Simulation summary

crystal  space group  case  experiment  functional  result
GaInS$_{3}$  P6$_{1}$, hexagonal  -  band gap = 2.73 eV (imaging spectroscopic ellipsometry)  HSE06  computed band-gap energy 3.21 eV
1T-Se$_{2}$Sn  P$\bar{3}$m1, trigonal  -  -  r2SCAN+rVV10  shear modulus 20 GPa; Young's modulus E 49 GPa
Cu2Fe3S10  P1  -  -  r²SCAN  theoretical density 4.76 g/cm³; energy relative to the most stable decomposition products 50 meV per atom; energy of cohesion 3.76 eV/atom; DOS(E$_{F}$) 0.31 per eV per atom
Ga$_{2}$O$_{11}$Si$_{4}$  P1, triclinic  -  -  a fit to the RPA's screening (on r2SCAN's bands)  inverse screening length 1.37 Å⁻¹
Ag$_{2}$KSbSe$_{4}$  Ama2, orthorhombic  -  -  r2SCAN+rVV10  volume 28.3 A^3/atom
AlAu$_{2}$Pd$_{8}$  C2/m, monoclinic  -  -  r²SCAN  volume 15.2 A^3/atom
BNbTa  Cmcm, orthorhombic  (001) face  -  r2SCAN+rVV10  E$_{surf}$ 3.32 J m⁻²
GaMg$_{3}$Ni$_{2}$  Fd$\bar{3}$m, cubic  -  -  r²SCAN  computed band-gap energy 0.00 eV
CV$_{3}$  C222$_{1}$, orthorhombic  -  -  r²SCAN  theoretical density 5.88 g/cm³; energy relative to the most stable decomposition products 74 meV per atom; energy of cohesion 5.76 eV/atom; DOS(E$_{F}$) 0.44 per eV per atom
CdGe$_{2}$MgP$_{4}$  I$\bar{4}$, tetragonal  -  -  r2SCAN+rVV10  r2SCAN Boltzmann-transport lattice thermal conductivity κ$_{l}$ along the best-conducting direction at room temperature 13.90 W/m-K
Al$_{2}$F$_{9}$In  P321, trigonal  -  -  r²SCAN  E$_{form}$ -3.49 eV/atom
Mg$_{2}$SnZr  P4/mmm, tetragonal  -  -  r²SCAN  theoretical density 5.06 g/cm³; energy relative to the most stable decomposition products 18 meV per atom; energy of cohesion 3.41 eV/atom; DOS(E$_{F}$) 0.37 per eV per atom
α-MoSi$_{2}$  -  (101) face  MoSi2 (I4/mmm): work function = 4.73 eV  r2SCAN+rVV10  work function 5.13 eV
orthorhombic CaHfO$_{3}$  Pnma, orthorhombic  -  -  r²SCAN  shear modulus 101 GPa; Young's modulus E 253 GPa
Cu$_{3}$In$_{4}$N$_{5}$Sr$_{8}$  Immm, orthorhombic  -  -  r²SCAN  compression modulus 53 GPa
La$_{2}$Rh$_{3}$Y$_{2}$  C2/m, monoclinic  -  -  r²SCAN  net magnetization 0.00 Bohr magnetons per atom
HgMg$_{2}$Te$_{3}$  Imm2, orthorhombic  -  -  r²SCAN  optical dielectric constant calculated with r2SCAN 6.60
ZnInGaSe4  I-4  gap: own, wavelength: 589, thickness: 500  -  r2SCAN with independent particles and r2SCANh's gap  variation of the optical absorption onset with polarisation 0.08 eV; linear absorption coefficient at a wavelength of 589 nm 0.00 per μm; photovoltaic efficiency limit for an absorber thickness of 500 nm 14.6 %; electronic contribution to the relative permittivity at the independent-particle level 6.41
NW$_{2}$  P6$_{3}$/mmc, hexagonal  -  -  r2SCAN+rVV10  volume 12.0 A^3/atom
Ge$_{2}$Te$_{3}$  C2/m, monoclinic  temperature: 300  -  r2SCAN+rVV10  lattice thermal conductivity κ$_{L}$ in the c direction at room temperature from the phonon BTE with the r2SCAN functional 0.34 W/m-K
GeSSc$_{2}$  R$\bar{3}$m, rhombohedral  -  -  r²SCAN  theoretical density 4.14 g/cm³; energy relative to the most stable decomposition products 22 meV per atom; DOS(E$_{F}$) 0.20 per eV per atom
SeTeZn$_{2}$  R3m, rhombohedral  -  -  Boltzmann equation in r2SCAN+rVV10  max/min LTC anisotropy at room temperature (DFT-r2SCAN + BTE) 1.07; worst-direction phonon thermal conductivity k$_{ph}$ at room temperature (Boltzmann transport, r2SCAN) 11.51 W/m-K; mean relative phonon linewidth at room temperature (dispersion-corrected r2SCAN) 1.1 %; orientation-averaged phonon thermal conductivity at room temperature from r²SCAN Boltzmann transport calculations 12.02 W/m-K
Al$_{2}$Ge$_{3}$Ho$_{2}$  C2/m, monoclinic  (100) face  -  r²SCAN  E$_{surf}$ 0.89 J m⁻²
BaO$_{5}$Sr$_{4}$  C2/m, monoclinic  (31$\bar{2}$) face  -  r²SCAN  E$_{surf}$ 0.55 J m⁻²
ScTe5  Cmcm  (010) surface  -  r2SCAN+D4  work function 5.25 eV
Ir$_{3}$Sn$_{7}$  Im$\bar{3}$m, cubic  -  -  GGA-PBEsol  E$_{form}$ -0.29 eV/atom
As$_{2}$P$_{6}$Sr$_{5}$  C2/m, monoclinic  -  -  HSE06  computed band-gap energy 1.62 eV
Ba$_{3}$O$_{9}$Sc$_{4}$  R$\bar{3}$m, rhombohedral  -  -  r2SCAN with the gap of HSE06, with independent particles  highest principal refractive index n$_{max}$ (λ → ∞) 2.05; single-oscillator energy E$_{0}$ 9.1 eV
Ba$_{5}$I$_{4}$Sb  I4/m, tetragonal  -  -  r2SCAN+rVV10  shear modulus 13 GPa; Young's modulus E 34 GPa
CdMg$_{2}$S$_{3}$  Cc, monoclinic  (010) face  -  r2SCAN+rVV10  E$_{surf}$ 0.69 J m⁻²
HgLi$_{2}$Se$_{4}$Sn  I$\bar{4}$2m, tetragonal  -  HgLi2Se4Sn (Pmn21): density = 5.219 g/cm³ (single crystal, calculated from X-ray cell)  r2SCAN+rVV10  theoretical density 5.24 g/cm³; energy relative to the most stable decomposition products -12 meV per atom; energy of cohesion 3.07 eV/atom
MgGa2S4  R-3m  temperature: 300, carriers: electrons, doping: 19  -  r²SCAN  μ$_{e}$ (AMSET, 300 K, second-best axis) 210 cm² V⁻¹ s⁻¹; Fröhlich scattering fraction for electrons in the impurity-free crystal at room temperature 95 %; intrinsic electron–polar-phonon scattering rate at room temperature 39.4 per ps; electron mobility at n = 10¹⁹ cm⁻³ and 300 K (AMSET) 157 cm² V⁻¹ s⁻¹; electrical conductivity at an electron concentration of 10¹⁹ cm⁻³ and 300 K (AMSET) 251 S/cm; maximum n-type power factor along the best axis at room temperature (AMSET) 5.7 μW/(cm K²)